First-principles data

We ran PBEsol on TiTaRu2 (space group P4/mmm) and found that its length of lattice vector a is 3.073 Å, its lattice constant c is 6.255 Å, its mass density is 12.12 g/cm³, its ⟨dNN⟩ is 2.660 Å and its min. internuclear distance is 2.643 Å.

We ran PBEsol on NbZrTiN3 (space group Fmm2, no. 42) and found that its DOS within ~0.4 eV of EF is 0.422 states/eV per atom.

When NiAgAl2 (space group R3m) is calculated with MACE-MPA-0 (machine-learned potential), the B0 is 103 GPa.

When a neutral W vacancy in WMoN2 (space group P3m1) (under +1% of biaxial strain in the (0001) plane, 36-atom cell, from the pure elements) is calculated with optB88-vdW (remark: doubtful: it includes the strain energy of another functional's geometry), the defect formation enthalpy ΔHf is -1.6 eV.

When the v_Hf^{0} defect in HfTa2C3 (space group P-3m1, no. 164) (24-atom simulation cell) is calculated with PBE, the average outward displacement of the defect's nearest neighbors is 0.055 Å and the maximum atomic displacement in the host lattice is 0.086 Å.

When the v_Te^{0} defect (next to 1 Sb and 2 Sc) in a sheet of Bi2ScSbSe2Te4 (20-atom simulation cell) is calculated with r2SCAN, the ionization potential (IP) is 5.1 eV.

We ran PBE on the (100) face of Al3NAs2 (space group I-4m2, no. 119) (9.4 Å thick film) and found that its calculated bandgap is 0.4 eV.

When ScB2N3 (space group C2/m, no. 12) is calculated with PBE, the length of lattice vector a is 12.21 Å, the b-axis length is 2.608 Å, the lattice constant c is 7.716 Å, the mass density is 3.292 g/cm³, the ⟨dNN⟩ is 1.583 Å and the angle between the a and c axes of the conventional cell is 117.0 deg.

When ZrPtSi (space group Pnma, no. 62) is calculated with LDA, the mean atomic volume is 16 Å^3/atom. Measurements on ZrPtSi (Pnma) find a volume of 16.17 Å³/atom (295 K, diffraction).

We ran PBE on CsKH6SnO6 (space group R3, no. 146) and found that its Hill shear modulus is 6.45 GPa, its isotropic Young's modulus in the Voigt–Reuss–Hill (VRH) scheme is 17.86 GPa, its frequency of the highest optical mode at Γ in the computed cell is 3456 cm⁻¹, its ΔE_mix vs. R-3 K2H6SnO6 and R-3 Cs2H6SnO6 is 10.82 meV atom⁻¹, its isotropic Poisson ratio (VRH) is 0.385 and its longitudinal sound velocity vl (polycrystalline) is 3.120 km s⁻¹.

When a sheet of SnGeBi4Te8 (space group Cm) (2 layers) is calculated with rev-vdW-DF2, the calculated bandgap is 0.0 eV.

When a 2D form of In2GaSe2S (space group Cm, no. 8) (2L) is calculated with HSE06@PBE, the electron affinity (EA) is 4.4 eV.

When a 2D form of vanadium(IV) selenide (space group P-3m1, no. 164) (thickness 1 layer) is calculated with r2SCAN+D3(BJ), the WF is 5.1 eV. When VSe2 (P-3m1) is measured, the work function is 5 eV (film, 1 layer, 300 K, synchrotron photoemission).

We ran PBE on Fe2Ni (space group Immm, no. 71) and found that its net spin moment is 2.0 μB per atom.

We ran HSE06@PBE on the (10-10) face of MgCd2Se3 (space group P6_3mc, no. 186) (7.5 Å thick film) and found that its ionization potential (IP) is 6.4 eV.

We ran r2SCAN on lithium selenoindate (space group R3m, no. 160) and found that its calculated bandgap is 0.5 eV. In the lab, LiInSe2 (Pna21) shows a band gap of 2.83 eV (298 K).